Calculated properties

Q: What does DFT-PBEsol give for the (001) face of tetragonal NbS₂ [I4₁/amd] (11.9 Å film)?
A: The theoretical band gap is 0.00 eV.
Measurements on bulk NbS2 (phase not stated) find a band gap of 0 eV (a metal, no gap).

Q: What does r²SCAN+rVV10 give for the (112̄0) face of rhombohedral Al₂AsSb [R3m] (8.4 Å film)?
A: The electron affinity is 4.15 eV.

Task: estimate the PET-OMat-S (machine-learned potential) result for the (110) surface of TiPdZn2 [P4/mmm] (4.2 Å film).
Answer: surface energy 1.20 J/m²

Task: estimate the DFT-HSE06 result for trigonal CsRbSnF₆ [P3m1].
Answer: theoretical smallest direct gap 7.821 eV

Task: estimate the HSE06@PBE result for the (112̄0) face of rhombohedral InF₃ [R3̄c] (13.5 Å film).
Answer: theoretical band gap 5.15 eV
When bulk InF3 (R-3c) is measured, the band gap is 8.2 eV.

Task: estimate the DFT-PBE result for Mn at the Cu position (site 1 of 4) in tetragonal Pt₂NiCu₉ [P4/mmm] (5.56% Mn).
Answer: density of states within about 0.4 eV of the Fermi level 0.404 states/eV per atom, spin polarisation near the Fermi level -1.99 %, net spin moment of the cell 4.307 μB and largest spin moment on one atom 3.577 μB

Task: estimate the WC result for a (112̄0) slab of BaSi₂ (about 10 Å thick, with Sc for the outermost Ba).
Answer: density of states within about 0.2 eV of the Fermi level 0.498 states/eV per atom

Q: What does DFT (LDA) give for B1 AlN?
A: The bulk modulus is 269 GPa.
When it is measured, the bulk modulus is 221 GPa (rocksalt).

Q: What does MACE-MPA-0 (machine-learned potential) give for VNbSe4 [Cmmm]?
A: The formation energy is -0.61 eV per atom.

Task: estimate the PBE+D3(BJ) result for a 2D sheet of monoclinic In₂AlGaSe₂Te₂ [Pm] (1 layer).
Answer: hole mass (harmonic mean over directions) 0.237 m_e

Task: estimate the TPSS result for a (010) slab of BaSnS₂ (about 12 Å thick).
Answer: electron affinity 1.80 eV

Task: estimate the rev-vdW-DF2 result for a 2D sheet of rhombohedral RuFeCl₆ [R3] (1 layer) (remark: doubtful).
Answer: cleavage energy 0.26 J/m²

Task: estimate the DFT-PBEsol result for monoclinic NaLiNb₄O₁₀ [C2/m].
Answer: density of states within about 0.4 eV of the Fermi level 0.191 states/eV per atom

Q: What does DFT (LDA) give for the (112̄0) face of rhombohedral Sn₅C₄Ge [R3m] (7.5 Å film)?
A: The theoretical smallest direct gap is 0.543 eV.

Task: estimate the DFT-PBEsol result for a (10-10) film of In2BiTe3 (about 8 Å thick ({211} on the underlying cubic axes), with Ga for the outermost In) (remark: doubtful).
Answer: density of states within about 0.2 eV of the Fermi level 0.352 states/eV per atom

Q: What does DFT-PBEsol give for the (100) face of tetragonal MgGaN [P4/nmm] (7.9 Å film)?
A: The mean distance to the nearest neighbour is 1.928 Å, the distance between the film's outermost nuclei is 6.737 Å and the shortest distance between two atoms is 1.794 Å.

Task: estimate the MACE-MPA-0 (machine-learned potential) result for the neutral Ge vacancy (site 2 of 5) in orthorhombic SiGe₇ [Pmm2] (32-atom cell, Si-rich).
Answer: formation energy 1.82 eV

Task: estimate the PBE+D3(BJ) result for the (110) face of zinc-blende GaSb [F4̄3m] (17.3 Å film).
Answer: electron affinity 4.01 eV
Experimentally, it has an electron affinity of 4.06 eV (single crystal, (110) face, photoelectric threshold minus gap).

Q: What does rev-vdW-DF2 give for BN [P-6m2]?
A: The volume is 8.9 Å³ per atom.
Experimentally, BN (F-43m) has a volume of 5.91 Å³/atom (diffraction).

Q: What does DFT-r2SCAN give for a neutral O vacancy (next to 2 Ta) in YTaO4 [I-4m2] (30-atom cell, from the pure elements)?
A: The formation energy is 6.65 eV.

Q: What does DFT-PBE give for Bi at the Mo position (site 1 of 2) in hexagonal MoN [P6₃/mmc] (1 in 16) (remark: doubtful: it includes the strain energy of another functional's geometry)?
A: The substitution energy is 6.17 eV.

Task: estimate the DFT-PBE result for the (100) face of orthorhombic PdNiGe [Pmn2₁] (5.8 Å film) (remark: doubtful: it includes the strain energy of another functional's geometry).
Answer: surface energy 1.21 J/m²

Q: What does DFT (LDA) give for monoclinic Al₃In₅N₈ [Cm]?
A: The theoretical band gap is 0.84 eV.

Task: estimate the PET-MAD-S 1.6 (machine-learned potential) result for orthorhombic Al₅P₃As₂ [Imm2].
Answer: formation energy -0.68 eV per atom

Task: estimate the DFT-PBEsol result for neutral H in an interstitial position in rutile-type CrO₂ (24-atom cell, Cr-rich).
Answer: formation energy -0.72 eV

Task: estimate the PBE+D3(BJ) result for a sheet of ZrSnSe4 [P2/m] (2 layers).
Answer: density of states within about 0.2 eV of the Fermi level 0.224 states/eV per atom

Q: What does MACE-MPA-0 (machine-learned potential) give for the neutral Y vacancy (site 2 of 3) in monoclinic Y₂O₃ [C2/m] (30-atom cell, O-rich)?
A: The formation energy is 2.64 eV.

Task: estimate the DFT (LDA) result for S at the N position (next to 6 Y) in rhombohedral Y₂Sc₂AlN₅ [R3m] (1 in 15).
Answer: theoretical gap between filled and empty levels 0.000 eV

Task: estimate the rigid-ion Morse (force field) result for cubic perovskite CaSnO₃.
Answer: volume 12.9 Å³ per atom
Experimentally, it has a volume of 12.28 Å³/atom (diffraction).

Q: What does DFT-PBEsol give for tetragonal HfTiN₂ [P4/mmm]?
A: The lattice constant a is 3.096 Å and the lattice constant c is 4.361 Å.

Q: What does WC give for the (100) surface of Nb2AsP [Imm2] (8.5 Å film)?
A: The work function is 4.33 eV.

Q: What does DFT (LDA) give for a sheet of BiSb3Te6 [Cm] (1 layer)?
A: The ionization potential is 4.55 eV.